Computed values

Crystal, Space group, System, experiment, Theory, Volume per atom [Å³/atom]
BaCaNI, Pmm2, at 1 GPa, -, DFT-PBEsol, 31.5
WAs, I41md, -, -, DFT (r2SCAN), 16.3
HfSnO4, Cmmm, -1.2% uniaxial strain along [100], -, DFT-PBEsol, 12.2
ZnGaInO4, R3m, -, -, DFT-PBEsol, 11.7
Al4PAs2Sb, Pmm2, uniaxially strained by +2.4% along [100], -, DFT-PBE, 24.6
Hg2CdTe3, C2, -, -, PET-OMAD-S (machine-learned potential), 30.1
Ge2Sc2Te5, P-3m1, -, -, rVV10, 29.8
VO, Pm-3m, -, VO (Fm-3m): volume 8.57 Å³/atom (diffraction), r²SCAN+rVV10, 9.8
ZrRuN2, R-3m, +2% biaxial strain in the (0001) plane, -, DFT-PBE, 11.0
Zr4AlSiC2, Pm, at 20 GPa, -, DFT-PBEsol, 14.4
Ga4Se3S, P3m1, -, -, r²SCAN+D3(BJ), 23.7
CaNa2H2Cl2, P4/mmm, -, -, PBE+D4, 24.3
orthorhombic RuB2, -, uniaxially strained by -1.6% along [100], unstrained RuB2 (Pmmn): volume 8.97 Å³/atom (diffraction), DFT-PBEsol, 8.8
rock-salt ZrN, Fm-3m, +0.75% biaxial strain in the (001) plane, unstrained ZrN (Fm-3m): volume 11.99 Å³/atom (diffraction), DFT-PBE, 12.3
Zn2CdS2Se, I-4m2, -, -, optB88-vdW, 23.3
pyrochlore Sb2Pb2O7, -, uniaxially strained by -2% along [110], unstrained Sb2Pb2O7 (Fd-3m): volume 12.78 Å³/atom (diffraction), DFT-PBE, 14.4
ordered Sc0.125In0.875N, C2/m, -, -, GFN1-xTB (tight binding), 11.5
β-Ti, -, external pressure of 10 GPa, "Ti (Im-3m) at ambient pressure: volume 17.68 Å³/atom (298 K, diffraction)", MACE-MPA-0 (machine-learned potential), 15.7
SiC, Cc, -, SiC (R3m): volume 10.33 Å³/atom (diffraction), DFT-PBEsol, 10.8
ordered GaTe0.5Se0.5, P-6m2, external pressure of 4 GPa, -, r²SCAN+D3(BJ), 24.7
MoTiN2, P-3m1, +1% equibiaxial strain in (0001), -, DFT (r2SCAN), 10.0
ordered Sn0.5Ge0.25Si0.25, C2/m, -, -, PW91, 28.7
ZrMgO3, P4mm, -, -, SevenNet-0 (machine-learned potential), 14.7
Hf3CN2, P-3m1, -, -, PET-OMat-S (machine-learned potential), 12.0
Zr3N2O3, Cmcm, uniaxially strained by -0.5% along [001], -, DFT-PBEsol, 14.1
Fe2CTe, Pmc21, -, -, DFT-PBEsol, 12.2
L12 Ni3Fe, Pm-3m, -, volume 11.14 Å³/atom (diffraction), DFT (r2SCAN), 10.8
ZrRuCo5Ge6, Cmm2, -, -, PET-OMat-S (machine-learned potential), 13.7
AgPtZr2, P4/mmm, -, -, DFT-PBEsol, 18.8
ordered W0.5Mo0.5O3, P4/nmm, -, -, DFT (r2SCAN), 14.1
Cd7MgSe3Te5, Cm, uniaxially strained by -0.5% along [010], -, DFT-PBE, 33.4
Si4CGe3, Amm2, uniaxially strained by +0.5% along [010], -, DFT-PBEsol, 18.3